## delafossite copper gallium oxide, +0.75% [11$\bar{2}$0] uniaxial strain
DFT (r2SCAN) results
calculated minimum vertical band gap: 2.119 eV
expt.: unstrained CuGaO2 (Pna21): band gap = 1.47 eV (powder, diffuse reflectance absorption edge)

## barium disilicide (space group P6/mmm)
DFT (r2SCAN) results
average DOS within approximately ±0.2 eV of the Fermi level: 0.583 states/eV per atom
Fermi velocity averaged over the Fermi surface: 5.864 10⁵ m/s

## Ti$_2$Ta$_5$ (space group I4/mmm), -3.6% biaxial strain parallel to (100), zero out-of-plane strain
SG4 results
average DOS within approximately ±0.2 eV of the Fermi level: 1.529 states/eV per atom
elastic strain energy: 58.35 meV atom⁻¹
average in-plane stress (σ$_{xx}$ + σ$_{yy}$)/2 (tensile > 0): -15.72 GPa

## Y$_2$Pt$_2$In (space group P4/mbm)
optB88-vdW results
calculated band-gap energy: 0.00 eV

## BaV$_2$SnO$_6$ (space group P4/mmm)
SevenNet-l3i5 (machine-learned potential) results
V/N: 12.4 A^3/atom

## Ca$_3$Ir$_2$O$_6$ (space group R$\bar{3}$c), keeping the Ca$_3$Co$_2$O$_6$ lattice
DFT (r2SCAN) results
net magnetic moment μ: 0.00 Bohr magnetons per atom

## Ni3Au6Sn2Bi (space group P3m1)
SevenNet-l3i5 (machine-learned potential) results
formation enthalpy: 0.03 eV atom⁻¹

## ruthenium tetracarbonyl (space group Ibam)
DFT (LDA) results
harmonic mean of the directional hole effective masses: 2.375 m₀

## Ti2S (space group P63/mmc), on the lattice of Hf2S
r2SCAN+SOC results
average DOS within approximately ±0.2 eV of the Fermi level: 0.924 states/eV per atom

## C$_3$H$_3$BrN$_2$O$_3$ (space group P2$_1$/m), -0.5% (100) biaxial strain
MACE-MPA-0+D3(BJ) (machine-learned potential) results
V/N: 13.1 A^3/atom

## SmAsSe (space group P4/nmm), -2.4% biaxial strain in the (001) plane
SevenNet-0 (machine-learned potential) results
elastic strain energy: 13.40 meV atom⁻¹
average in-plane stress (σ$_{xx}$ + σ$_{yy}$)/2 (tensile > 0): -3.837 GPa

## NbGe (space group Immm), -1.5% [100] uniaxial strain
DFT (r2SCAN) results
longest Ge–X distance (X = first-shell neighbor): 2.732 Å
strain averaged over the two transverse directions: 0.314 %

## InGa$_5$P$_2$Bi$_4$ (space group P3m1)
DFT (r2SCAN) results
volumetric mass density: 6.544 g cm⁻³
mean nearest-neighbour (NN) spacing: 2.588 Å
a: 4.308 Å
lattice constant c: 21.49 Å
⟨d$_{NN}$⟩ (Bi site, 4-fold coordination): 2.739 Å

## In2BiP (space group P-4m2)
DFT-PBEsol results
bulk modulus B$_0$: 47 GPa

## BaHgIn (space group C2/m)
DFT-PBEsol results
average DOS within approximately ±0.2 eV of the Fermi level: 0.633 states/eV per atom

## C$_{12}$H$_{12}$I$_4$CuN$_2$ (space group P$\bar{1}$)
PBEsol+DMFT results
max. long-lived d moment (PM state): 0.014 Bohr magnetons
largest instantaneous d-shell magnetic moment: 0.270 Bohr magnetons
mass enhancement factor: 1.001